First-principles data

GeSiPAs (R3m) by rev-vdW-DF2 -> density of states within about 0.2 eV of the Fermi energy 0.299 states/eV per atom, average band velocity magnitude at EF 9.920 10⁵ m/s
InGaAl2O6 (R3) by r2SCAN -> average electron effective mass 0.32 m_e
quartz (silica) (P3₂21) by MACE-MPA-0 (machine-learned potential) -> bulk modulus B0 35 GPa; vs lab value: bulk modulus 36 GPa (quartz, 298 K)
zinc-blende InP (F-43m), -1% biaxial strain in the (001) plane by Vashishta (force field) -> atomic volume 25 Å³ per atom; vs lab value: unstrained InP (F-43m): volume 25.03 Å³/atom (diffraction)
SnZn₄SiO₈ (I4̄), (110) biaxial strain, ε = -0.5% by HSE06@PBE -> calculated smallest direct gap 3.645 eV
Al₆CuNi₃Co₂ (Cm), -3% [001] uniaxial strain by PET-OMat-S (machine-learned potential) -> atomic volume 12 Å³ per atom
pyrite-type gold diantimonide by MACE-MPA-0 (machine-learned potential) -> atomic volume 26 Å³ per atom; vs lab value: volume 24.60 Å³/atom (diffraction)
SnSSe (P63mc), +1.5% biaxial strain in the (0001) plane by PBE+D3 -> atomic volume 26 Å³ per atom
InS, sheet by PBE+D2 (remark: doubtful) -> hole conductivity effective mass (directional harmonic mean) 3.918 m_e
Ga₂Hg₂Mn (Fmmm), fixed MnHg₂Sn₂ cell by PBE -> net magnetization 0.3 μB/atom
B₆N₅P (R32), at 4 GPa by GFN1-xTB (tight binding) -> calculated smallest direct gap 1.567 eV
Ti3IrSi4 (Pm) by LDA -> density of states within about 0.2 eV of the Fermi energy 0.545 states/eV per atom
VMoTe₄, free-standing 2D crystal by PBE (remark: doubtful) -> workfunction 4.9 eV
MgHgTe10 (C2/m) by PBEsol -> a 10.88 angstrom, b-axis length 8.038 angstrom, c-axis length 9.002 angstrom, density 6.557 g/cm3, average nearest-neighbor distance 2.838 angstrom, lattice angle β of the conventional cell 105.1 deg
GeSi₃O₈ (P321) by PBEsol -> calculated bandgap 4.5 eV
AlInO₃ (R3̄c) by PBEsol -> formation energy per atom -2.3 eV per atom
ZrMnO₃ (R3c), (0001) biaxial strain, ε = -3% by PBE -> net magnetization 0.0 μB/atom
ZnMgO₂ (P3m1), (0001) biaxial strain, ε = -1% by PBE -> static dielectric constant κ 8
Cu2S (P43212), +1% uniaxial strain along [110], other dimensions held by PBE0 -> calculated bandgap 2.4 eV; vs lab value: unstrained Cu2S (phase not stated): band gap 1.2 eV
MgCdTe2 (I-42d) by PBEsol -> min. optical phonon freq. at Γ (imag. as negative) 39.37 1/cm, mean electronic dielectric constant ε∞ 6.906
RhRu₂ (Cmcm) by PBEsol -> density of states within about 0.2 eV of the Fermi energy 0.818 states/eV per atom
AlSb (aluminum antimonide) (P4/mmm) by LAK -> atomic volume 25 Å³ per atom; vs lab value: AlSb (F-43m): volume 28.86 Å³/atom (diffraction)
B2NP (P3m1), +1% uniaxial strain along [1-100], other dimensions held by GFN1-xTB (tight binding) -> calculated smallest direct gap 1.017 eV
Re₃WS₃Se₅ (Pm) by LDA -> density of states within about 0.4 eV of the Fermi energy 0.359 states/eV per atom